Calculated properties

orthorhombic RbPSe6 in Pca21, lattice parameters and atomic positions from r2SCAN+rVV10 by HISS -> calculated smallest direct gap 3.04 eV
La2MgTiO6 in P21/c by PBE -> lattice parameter along the a axis 5.584 Å, length of lattice vector b 5.653 Å, lattice constant c 9.683 Å, β angle 125.12 deg; vs lab value: a = 5.564 Å (powder XRD, on the paper's own axes)
rhombohedral Li3Al2 in R-3m by PBE -> ΔHf -0.2 eV per atom
monoclinic ZrS3 in P21/m by HSE06+D3 -> ΔHf -1.4 eV per atom; vs lab value: formation enthalpy = -619.8 kJ/mol (powder, assessed value from Chemical Thermodynamics of Zirconium)
orthorhombic Cs2ZnGe3Se8 in P212121 by AM05 (remark: it relaxed far from the starting structure) -> atomic volume 33 Å3/atom; vs lab value: volume = 30.14 Å³/atom (293 K, diffraction)
rhombohedral AsI3 in R-3 by RPBE (remark: it relaxed far from the starting structure) -> calculated bandgap 2.5 eV; vs lab value: band gap = 2.08 eV (293 K, indirect, optical absorption)
K2ReH9 in P-62m by r2SCAN+rVV10 -> calculated bandgap 5.5 eV
orthorhombic CsOH in Cmc21 by r2SCAN+rVV10 -> lattice parameter along the a axis 4.281 Å, length of lattice vector b 11.271 Å, lattice constant c 4.432 Å